Calculated properties

A (010)-oriented surface of AuPdSn8 (No. 21) (5.8-Å-thick slab) was studied in GGA-PBEsol, where its surface energy equals 0.4 J/m2.
Within r²SCAN, the (100) surface of In3P2As (I4/mmm) (7.8 Å film) is found to have a surface energy of 0.6 J/m2.
A neutral vacancy on the Sn sublattice (site 1 of 2) in GeN4SiSn (No. 6) (28 atoms/cell) was studied in GGA-PBE, where its net spin moment of the cell equals 4 μB and its largest spin moment on one atom equals 0.285 μB.
Within PBE+D3(BJ), beta-InSe (P63/mmc) is found to have a theoretical band gap of 0.4 eV. Experimentally, it has a band gap of 1.34 eV (as the energy of the lowest free exciton, at 17 K, by optical absorption, on a single crystal).